When AlGaO3 (R3c, No. 161) is calculated with PBEsol, the density ρ is 5.280 g/cc, the ⟨dNN⟩ is 1.885 angstrom, the length of lattice vector a is 4.888 angstrom, the c lattice constant is 13.20 angstrom and the mean distance between the aluminum site and the 6 closest atoms is 1.923 angstrom. When PtSi (Fm-3m, No. 225) is calculated with PBEsol, the density ρ is 11.89 g/cc, the ⟨dNN⟩ is 2.498 angstrom, the length of lattice vector a is 4.996 angstrom and the minimum Pt–neighbor distance d_min is 2.498 angstrom. Experiment gives PtSi (MnP type, Pnma) a density of 12.4 g/cm³. When Mg3PdAu8 (P-4m2, No. 115) is calculated with PBEsol, the density ρ is 13.08 g/cc, the ⟨dNN⟩ is 2.770 angstrom, the length of lattice vector a is 5.313 angstrom, the c lattice constant is 7.895 angstrom and the average first-shell bond length around the Au site is 2.827 angstrom. When A-site-ordered spinel CuInCr4S8 is calculated with PBE, the density ρ is 4.116 g/cc, the ⟨dNN⟩ is 2.396 angstrom, the length of lattice vector a is 10.12 angstrom and the mean distance between the indium site and the 4 closest atoms is 2.462 angstrom. Experimentally, CuInCr4S8 (F-43m) has a = 10.06 Å (A-site ordered cubic spinel, 300 K, synchrotron powder XRD). We ran PBEsol on Zr3Al (Pm-3n, No. 223) and found that its density ρ is 6.072 g/cc, its ⟨dNN⟩ is 2.820 angstrom, its length of lattice vector a is 5.479 angstrom and its mean distance between the zirconium site and the 14 closest atoms is 3.183 angstrom. Measurements on Zr3Al (Pm-3m) find a density of 5.971 g/cm³ (X-ray density). When Sn4Ge3C (P-43m, No. 215) is calculated with PBEsol, the density ρ is 5.865 g/cc, the ⟨dNN⟩ is 2.413 angstrom, the length of lattice vector a is 5.843 angstrom and the average first-shell bond length around the Sn site is 2.289 angstrom. When tetragonal Ru2Si3 is calculated with PBEsol, the density ρ is 6.993 g/cc, the ⟨dNN⟩ is 2.319 angstrom, the length of lattice vector a is 5.547 angstrom, the c lattice constant is 8.842 angstrom and the average first-shell bond length around the Si site is 2.400 angstrom. In the lab, it shows a density of 6.96 g/cm³ (tetragonal, 300 K) and a = 5.526, c = 8.823 Å (diffraction). We ran PBE on ordered Sc0.5In0.5N (Fd-3m, No. 227) and found that its density ρ is 6.360 g/cc, its ⟨dNN⟩ is 2.286 angstrom and its length of lattice vector a is 9.223 angstrom. We ran PBE on Cu3Ni2 (P4/mmm, No. 123) and found that its density ρ is 8.918 g/cc, its ⟨dNN⟩ is 2.523 angstrom, its length of lattice vector a is 2.525 angstrom, its c lattice constant is 17.99 angstrom and its mean distance between the copper site and the 12 closest atoms is 2.536 angstrom. When MgAg2SiO4 (I-4, No. 82) is calculated with PBEsol, the density ρ is 5.378 g/cc, the ⟨dNN⟩ is 1.860 angstrom, the length of lattice vector a is 4.902 angstrom, the c lattice constant is 8.536 angstrom and the average first-shell bond length around the O site is 1.647 angstrom. When NaAu3Se2 (P-3m1, No. 164) is calculated with PBE, the density ρ is 7.628 g/cc, the ⟨dNN⟩ is 2.675 angstrom, the length of lattice vector a is 5.927 angstrom, the c lattice constant is 5.523 angstrom and the mean distance between the sodium site and the 18 closest atoms is 3.883 angstrom. When Li4GeO4 (Cmcm, No. 63) is calculated with PBEsol, the density ρ is 3.167 g/cc, the ⟨dNN⟩ is 1.845 angstrom, the length of lattice vector a is 7.782 angstrom, the b lattice parameter is 7.328 angstrom, the c lattice constant is 6.045 angstrom and the mean distance between the germanium site and the 4 closest atoms is 1.775 angstrom. Experimentally, Li4GeO4 (Cmcm) has a = 7.772 Å (polycrystal, powder X-ray Rietveld refinement, on the paper's own axes). When TiWIn6 (C2/m) is calculated with PBE, the density ρ is 9.091 g/cc, the ⟨dNN⟩ is 2.973 angstrom, the length of lattice vector a is 10.34 angstrom, the b lattice parameter is 4.244 angstrom, the c lattice constant is 8.375 angstrom and the conventional unit-cell parameter β is 113.8 °. When Nb6WC2O5 (P3m1, No. 156) is calculated with PBEsol, the density ρ is 8.536 g/cc, the ⟨dNN⟩ is 2.201 angstrom, the length of lattice vector a is 2.908 angstrom, the c lattice constant is 22.45 angstrom and the mean distance between the oxygen site and the 6 closest atoms is 2.298 angstrom. When ordered K1.5Li0.5CrO4 (P-3m1, No. 164) is calculated with PBEsol, the density ρ is 2.896 g/cc, the ⟨dNN⟩ is 1.907 angstrom, the length of lattice vector a is 5.660 angstrom, the c lattice constant is 7.363 angstrom and the mean distance between the lithium site and the 6 closest atoms is 2.189 angstrom. We ran r2SCAN on rhombohedral ScF3 (R-3c, No. 167) and found that its density ρ is 2.587 g/cc, its ⟨dNN⟩ is 2.022 angstrom, its c lattice constant is 14.01 angstrom and its mean distance between the scandium site and the 6 closest atoms is 2.022 angstrom. In the lab, ScF3 (R-3c) shows a density of 2.62 g/cm³.